DFT results

When CoCa₂O₄ in Immm is calculated with r²SCAN+U, the permittivity at 633 nm (ε1) is 3.8 and the permittivity at 633 nm (ε2) is 5.6.
We ran r²SCAN on Ga₂Pd₂Mg₂La in R3̄m and found that its resistivity times mean free path along worst axis is 21.2 ×10⁻¹⁶ Ω m².
When Ga₂Pd₅Mg in I4/mmm is calculated with r²SCAN, the absorption of a small sphere in water (400 to 700 nm) is 17 μm²/μm³ and the absorption of a small sphere in water (700 to 1350 nm) is 3.1 μm²/μm³.
We ran r²SCAN on Rh₃TiHf₂ in P3̄m1 and found that its field gradient Vzz (Hf) is 0.43 ×10²¹ V/m², its field gradient's asymmetry (Hf) is 0.00, its quadrupole coupling size (Hf) is 35.4 MHz, its highest NQR line (Hf) is 7.58 MHz and its field gradient Vzz (Ti) is -0.03 ×10²¹ V/m².
When Au6Zn2In in C2/m is calculated with r²SCAN, the unscreened plasma energy of free electrons is 7.13 eV, the least unscreened plasma energy over polarisations is 6.27 eV, the plasmonic quality −ε1/ε2 at 633 nm is 1.0, the sunlight absorbed by an opaque piece is 23 %, the daylight through a 10 nm film is 26 % and the width of hyperbolic range is 0.00 eV.
We ran r²SCAN on EuAlSn in P63/mmc and found that its sizes of spin moments (with spin-orbit coupling, Eu) is 6.81 μB and its net spin moment (with spin-orbit coupling) is 6.99 μB per formula unit.
When MgSc₂YC in P4/mmm is calculated with r²SCAN, the reflectance (450 nm) is 48 %, the reflectance (550 nm) is 49 %, the reflectance (633 nm) is 43 % and the reflectance (650 nm) is 43 %.
When Rh₅Sr₂Si₄ in Fmmm is calculated with r²SCAN, the unscreened plasma energy of free electrons is 3.96 eV, the least unscreened plasma energy over polarisations is 2.53 eV, the lowest plasmon is 16.62 eV, the sunlight absorbed by an opaque piece is 46 %, the daylight through a 10 nm film is 36 % and the width of hyperbolic range is 0.00 eV.
When Ga₆Pd₇Zr₄ in Im3̄m is calculated with r²SCAN, the reflectance (450 nm) is 46 %, the reflectance (550 nm) is 45 %, the reflectance (633 nm) is 47 % and the reflectance (650 nm) is 46 %.
When AuPdY in I4mm is calculated with r²SCAN, the electrons per atom (filled shells, Y 4d) is 2.1, the band centre from the Fermi level (filled shells, Y 4d) is -2.56 eV, the electrons per atom (filled shells, Pd 4d) is 9.4, the band centre from the Fermi level (filled shells, Pd 4d) is -2.55 eV, the electrons per atom (filled shells, Au 5d) is 9.6 and the band centre from the Fermi level (filled shells, Au 5d) is -4.71 eV.
We ran r²SCAN on RhNi₂Mg₃ in P3̄m1 and found that its reflectance (450 nm) is 48 %, its reflectance (550 nm) is 57 %, its reflectance (633 nm) is 67 % and its reflectance (650 nm) is 68 %.
When ZnPd₁₄Hf in P4/mmm is calculated with r²SCAN, the mean interband ε2 from 800 to 2500 nm is 49.
We ran r²SCAN on In₆RuMg₁₂ in R3̄ and found that its states at the Fermi level is 0.38 per eV per atom.
We ran r²SCAN+rVV10 on AgEu₂Te₄ in P4̄m2 and found that its resistivity times mean free path along worst axis is 151 ×10⁻¹⁶ Ω m² and its spin polarisation of current is -51 %.
As measured, NaLa2RuO6 (P21/c) has an ordered moment of 1.87 μB (monoclinic double perovskite, for Ru, 4 K, neutron powder diffraction). When NaLa2RuO6 in P21/c is calculated with r²SCAN, the largest spin moment within a sphere is 1.58 μB, the mean spin splitting in the top 1 eV of filled states is 0.019 eV, the mean spin splitting in the bottom 1 eV of empty states is 0.009 eV and the best other order less best altermagnet is -0.1 meV per magnetic atom.
We ran r²SCAN on ZnNi₂Fe in Pmmm and found that its mean Bader charge (Fe) is 0.40 e, its mean Bader charge (Ni) is -0.29 e and its mean Bader charge (Zn) is 0.19 e.